Calculated properties

Task: estimate the HISS result for TiGeO4 (I-4m2) (remark: without LO-TO splitting).
Answer: highest phonon wavenumber at q = 0 (without LO–TO splitting) 793 cm-1

Task: estimate the optB88-vdW result for tetragonal BaRh2GaAs (barium rhodium gallium arsenide) (I4mm) (+0.5% (100) biaxial strain).
Answer: volume per atom 22.0 Å³/atom

Experiment gives InS (Pnnm) a volume of 23.29 Å³/atom (diffraction).
Task: estimate the GAM result for tetragonal InS (indium sulfide) (I4/mmm).
Answer: volume per atom 30.8 Å³/atom

Q: What does r²SCAN give for tetragonal intermetallic MoFe3 (I4/mmm) (remark: doubtful: it relaxed to a cell whose proportions differ from the given one's by over 8%)?
A: The density of states within about 0.2 eV of the Fermi energy is 0.704 states/eV per atom, the average electron speed at the Fermi level is 3.962 10⁵ m/s, the near-E_F spin polarization is -8.84 %, the C11 is 167.4 GPa, the C12 is 321.3 GPa and the C13 is 120.8 GPa.

Task: estimate the r²SCAN result for monoclinic CsHS (P21/m).
Answer: volume per atom 31.1 Å³/atom

Q: What does MACE-MPA-0 (machine-learned potential) give for trigonal Be2CdZnSe4 (beryllium cadmium zinc selenide) (P3m1)?
A: The volume per atom is 22.0 Å³/atom.

Q: What does rVV10+U give for cubic intermetallic GdFe2 (Fd-3m) (remark: not the ground state)?
A: The density of states within about 0.2 eV of the Fermi energy is 1.270 states/eV per atom, the near-E_F spin polarization is -21.75 % and the largest on-site spin moment is 6.861 μ_B.

Task: estimate the SevenNet-l3i5 (machine-learned potential) result for trigonal RbGeSbBr6 (P312) (ε_[0001] = -1%, uniaxial).
Answer: volume per atom 39.9 Å³/atom

Q: What does GGA-PBEsol give for tetragonal intermetallic Nb5In (P4/mmm)?
A: The volume per atom is 18.1 Å³/atom.

Task: estimate the LDA result for tetragonal LiZnAs (lithium zinc arsenide) (P4/nmm).
Answer: directionally averaged hole effective mass (harmonic mean) 0.243 m0

Q: What does GGA-PBEsol give for tetragonal AgCuSb2S4 (I-42m)?
A: The lowest zone-center optical phonon frequency (negative if imaginary) is -65.33 cm-1.

Q: What does r²SCAN give for TiVN (P4/nmm)?
A: The ΔE_f is -1.36 eV/atom.

Task: estimate the PET-MAD-S 1.6 (machine-learned potential) result for orthorhombic Ge2Sn4SiC (Amm2) ([100] axis strained by +1.6%, remaining dimensions unchanged).
Answer: lowest zone-center optical phonon frequency (negative if imaginary) 48.86 cm-1

Q: What does r²SCAN give for tetragonal intermetallic BaMgGa (P4/nmm) (using the BaMgSi cell parameters)?
A: The room-temperature resistivity is 61.8 μΩ·cm.

Task: estimate the GGA-PBEsol result for tetragonal intermetallic ScPdCu (I4mm).
Answer: compression modulus 128 GPa

Task: estimate the HSE06 result for cubic intermetallic PtPb2 (Fm-3m).
Answer: density of states within about 0.2 eV of the Fermi energy 0.403 states/eV per atom, average electron speed at the Fermi level 10.70 10⁵ m/s, shear modulus (VRH average) 18.10 GPa, polycrystalline Young's modulus (Hill) 50.48 GPa, C11 120.1 GPa and C12 59.30 GPa